Simulation summary

titanium dioxide (Pnma, No. 62), (001) face, 4.5 Å film
functional: DFT (PBEsol)
computed band gap: 2.3 eV
experiment: bulk TiO2 (anatase, I41/amd): band gap = 3.2 eV

TlAlPAs (P3m1, No. 156)
functional: PBEsol+D3(BJ)
computed band gap: 0.0 eV

AgCuZn3 (P3m1)
functional: DFT-LDA
computed band gap: 0.0 eV

chalcopyrite copper gallium diselenide, (110) face, 9.9 Å film
functional: DFT (PBEsol)
computed band gap: 1.0 eV
experiment: bulk CuGaSe2 (chalcopyrite, I-42d): band gap = 1.68 eV

gallium arsenide, slab model of the (110) surface, about 8 Å thick, with Sb for the outermost As
functional: HSE06@PBE
computed band gap: 1.1 eV

lead bromide (P6_3mc, No. 186)
functional: r2SCAN+rVV10
computed band gap: 2.9 eV
experiment: PbBr2 (Pnma): optical gap = 3.93 eV (8 K, two-photon excitation spectroscopy)

rhombohedral indium monoselenide
functional: DFT-LDA
remark: doubtful: the gap is so narrow that the bands may be crossed or inverted
computed band gap: 0.1 eV
experiment: band gap = 1.25 eV (γ, single crystal, 298 K, PL peak energy, exfoliated multilayer flake about 20 nm thick, photoluminescence)

rock-salt yttrium nitride (Fm-3m, No. 225), (110) face, 6.9 Å film
functional: HSE06 hybrid DFT
computed band gap: 1.7 eV
experiment: bulk YN (Fm-3m): band gap = 1.5 eV

BaSnS2, (010) film, about 12 Å thick, with Ca for the outermost Ba
functional: HSE06@PBE
computed band gap: 2.4 eV

B2 cesium bromide, (110) face, 9.0 Å film
functional: HSE06@PBE
computed band gap: 5.0 eV
experiment: bulk CsBr (Pm-3m): band gap = 7.3 eV

β-copper(I) chloride, (10-10) face, 9.9 Å film
functional: vdW-DF
computed band gap: 1.4 eV
experiment: bulk CuCl (F-43m): band gap = 3.4 eV (0 K)

β-Sn3N4 (P63/m), (0001) surface, 8.6 Å film
functional: HSE06 hybrid DFT
computed band gap: 1.1 eV
experiment: bulk Sn3N4 (Fd-3m): band gap = 1.6 eV (powder, soft X-ray absorption and emission spectroscopy)